{"formula": "tetragonal HfRu₂Cu", "sg": "P4/mmm, #123", "xc": "LDA", "density of states within about 0.2 eV of the Fermi level [states/eV per atom]": 1.111, "mean Fermi velocity [10⁵ m/s]": 3.435}
{"formula": "monoclinic MgGa₂Te₄", "sg": "C2, #5", "xc": "HSE12", "calculated band gap [eV]": 2.50}
{"formula": "triclinic C₁₀H₁₀Cl₂HgN₆O₂", "sg": "P-1, #2", "xc": "r2SCAN+D3(BJ)", "remark": "doubtful", "electron effective mass [electron masses]": 5.93}
{"formula": "tetragonal LiHg₂GaSe₄", "sg": "I-4, #82", "xc": "vdW-DF3-opt2", "calculated band gap [eV]": 0.51}
{"formula": "cubic Na₂LiNiH₆", "sg": "Fm-3m, #225", "xc": "LDA", "Poisson's ratio (Hill average)": 0.204, "longitudinal speed of sound in a polycrystal [km/s]": 6.176, "transverse speed of sound in a polycrystal [km/s]": 3.765, "elastic Debye temperature [K]": 609.5}
{"formula": "CsCl-type IrGa", "xc": "HSE06", "calculated band gap [eV]": 0.00}
{"formula": "trigonal CdHfF₆", "sg": "P-3, #147", "xc": "SevenNet-l3i5 (machine-learned potential)", "highest zone-centre vibration of the computed cell [cm⁻¹]": 679.6, "energy relative to the R-3 order [meV/atom]": 159.2}
{"formula": "monoclinic Ca₂Y₃ScO₈", "sg": "Cm, #8", "xc": "r²SCAN", "volume [Å³ per atom]": 13.6}
{"formula": "trigonal Mg₂Ga₂S₂Se₃", "sg": "P-3m1, #164", "xc": "optPBE-vdW", "remark": "without LO-TO splitting", "highest zone-center phonon [cm⁻¹]": 418}
{"formula": "trigonal BaNiBiO₆", "sg": "P312, #149", "case": "same cell size and shape as BaPtBiO₆", "xc": "mTASK", "density of states within about 0.2 eV of the Fermi level [states/eV per atom]": 0.799, "spin polarisation near the Fermi level [%]": -99.82, "largest spin moment on one atom [μB]": 0.154}
{"formula": "monoclinic C₁₈H₁₆S₂", "sg": "P2₁/c, #14", "case": "under an applied pressure of 1.5 GPa", "xc": "HSE06+D3(BJ)", "remark": "doubtful", "hole mass (harmonic mean over directions) [m_e]": 3.002}
{"formula": "S", "sg": "I4/mmm", "case": "at 3 GPa", "xc": "HSE06+D3(BJ)", "lowest optical phonon at the zone centre (negative if imaginary) [cm⁻¹]": 208.4}
{"formula": "tetragonal BiAsO₄", "sg": "I4₁/amd, #141", "case": "same cell size and shape as BiTaO₄", "xc": "GGA-PBEsol", "calculated band gap [eV]": 2.94}
{"formula": "monoclinic InSe", "sg": "C2/m, #12", "case": "-0.5% (100) biaxial strain", "xc": "HSE06+D3", "electron effective mass [electron masses]": 0.24, "experiment": "unstrained InSe (phase not stated): electron mass 0.143 m_e"}
{"formula": "Mg3STe2", "sg": "Imm2", "xc": "r²SCAN", "volume [Å³ per atom]": 29.5}
{"formula": "Sn3Si3C4Ge2", "sg": "P3m1", "case": "at 3 GPa", "xc": "HSE06", "density of states within about 0.4 eV of the Fermi level [states/eV per atom]": 0.115}
{"formula": "PbBi2S4", "sg": "R-3m", "xc": "r2SCAN+rVV10", "volume [Å³ per atom]": 26.2, "experiment": "PbBi2S4 (Pnma): volume 25.03 Å³/atom (diffraction)"}
{"formula": "tetragonal Mg₄SSe₂Te", "sg": "I-42m, #121", "xc": "r²SCAN", "shear modulus (Hill average) [GPa]": 17.56, "Young's modulus (Hill average) [GPa]": 47.08, "elastic constant C11 [GPa]": 62.65, "elastic constant C12 [GPa]": 42.56, "elastic constant C13 [GPa]": 42.58}
{"formula": "tetragonal Ru₂CoPt₄Ti", "sg": "P4/mmm, #123", "xc": "r²SCAN", "remark": "not the ground state", "calculated band gap [eV]": 0.00}
{"formula": "Ti3SbTe6", "sg": "R-3", "xc": "r2SCAN+rVV10", "density of states within about 0.2 eV of the Fermi level [states/eV per atom]": 0.774}
{"formula": "tetragonal Ba₂SrSn₃O₉", "sg": "P4/mmm, #123", "xc": "HSE06", "calculated smallest direct gap [eV]": 3.254}
{"formula": "Hf2InC MAX phase", "sg": "P63/mmc", "xc": "LDA", "density of states within about 0.2 eV of the Fermi level [states/eV per atom]": 0.252}
{"formula": "cubic Pt₃O₄", "sg": "Pm-3n, #223", "case": "-1.5% strain applied along the [001] axis", "xc": "WC", "remark": "doubtful", "density of states within about 0.4 eV of the Fermi level [states/eV per atom]": 0.679}
{"formula": "rhombohedral Ga₂Al₂BAs₅", "sg": "R3m, #160", "xc": "SevenNet-0 (machine-learned potential)", "remark": "without LO-TO splitting", "highest zone-center phonon [cm⁻¹]": 526}